{"formula": "rhombohedral Sn3CuAu2", "sg": "No. 167", "xc": "WC", "remark": "doubtful: it includes the strain energy of another functional's geometry", "formation energy from the elements [eV atom⁻¹]": -0.2}
{"formula": "monoclinic LaAu2GaO4", "sg": "No. 12", "xc": "HSE06", "calculated band gap Eg [eV]": 2.1}
{"formula": "cubic VIr", "sg": "No. 221", "xc": "GGA-PBEsol", "volume per atom [A^3/atom]": 14, "expt.": "VIr (P4/mmm): volume 13.79 Å³/atom (diffraction)"}
{"formula": "orthorhombic SnVF5", "sg": "No. 71", "case": "ferromagnetic", "xc": "GGA-PBEsol", "DOS near EF (about ±0.4 eV) [states/eV per atom]": 0.454, "degree of spin polarisation around EF [%]": 100, "Voigt–Reuss–Hill shear modulus [GPa]": 23.19, "isotropic Young's modulus in the Voigt–Reuss–Hill (VRH) scheme [GPa]": 63.18, "maximum spin magnetic moment on a single atom [μB]": 1.599, "Poisson's ratio νH in the Hill approximation": 0.362}
{"formula": "orthorhombic WAlS4", "sg": "No. 47", "xc": "vdW-DF2", "remark": "doubtful: it includes the strain energy of another functional's geometry", "formation energy from the elements [eV atom⁻¹]": -0.7}
{"formula": "monoclinic RuCu2O2F4", "sg": "No. 12", "case": "lattice parameters set to RuAg2O2F4 values", "xc": "HSE06", "calculated lowest direct bandgap [eV]": 1.401, "median optical transition energy E_med [eV]": 2.150}
{"formula": "SbP", "sg": "C2/m", "case": "at 2 GPa", "xc": "PET-OMat-S (machine-learned potential)", "volume per atom [A^3/atom]": 26}
{"formula": "Ba4Rh2Au2CN", "sg": "I4/mmm", "xc": "r2SCAN+SOC", "DOS near EF (about ±0.2 eV) [states/eV per atom]": 0.315}
{"formula": "rhombohedral Ag3Ni3Al", "sg": "No. 160", "xc": "vdW-DF2", "magnetic moment per atom [μB per atom]": 0.0}
{"formula": "monoclinic WAg2Ni2", "sg": "No. 12", "xc": "r²SCAN", "formation energy from the elements [eV atom⁻¹]": 0.4}
{"formula": "rhombohedral Pb2Sn2CdS5", "sg": "No. 160", "case": "lattice parameters set to Pb2Sn2ZnS5 values", "xc": "GGA-PBEsol", "DOS near EF (about ±0.2 eV) [states/eV per atom]": 0.025}
{"formula": "rhombohedral RbRhSe2", "sg": "No. 166", "xc": "r²SCAN", "elastic-constant Debye temperature TD [K]": 264.4}